Computed values

GGA-PBEsol gives a (100)-cut slab of LaAuGaAl2 (about 9 Å thick ({100} on the underlying tetragonal axes), with In for the outermost Al) a calculated E_gap of 0.00 eV. r²SCAN gives a (001) film of MgRhZn (about 14 Å thick (on the ordered crystal's own axes), with Cd for the outermost Mg) a calculated E_gap of 0.00 eV. DFT-LDA predicts that the Nb6WMo5 (001) surface in Immm, No. 71 (13.6 Å film) has a calculated E_gap of 0.00 eV. HSE06+D3(BJ) gives a sheet of Mo2ReS5Te in Cm (2 layers) a calculated E_gap of 0.00 eV. GGA-PBEsol predicts that the RbK2PtO4 (100) surface in I-4m2, No. 119 (12.7 Å film) has a calculated E_gap of 0.00 eV. GGA-PBEsol gives the Y2Pd6B (0001) surface in R-3m, No. 166 (9.3 Å film) a calculated E_gap of 0.00 eV. HSE gives the NbTi2SiC4 (11-20) surface in P3m1, No. 156 (8.1 Å film) a calculated E_gap of 0.00 eV. HISS predicts that a two-dimensional structure of SiP in R-3m, No. 166 (2 layers) has a calculated E_gap of 2.16 eV. In the lab, bulk SiP (Cmc21) shows a band gap of 1.71 eV.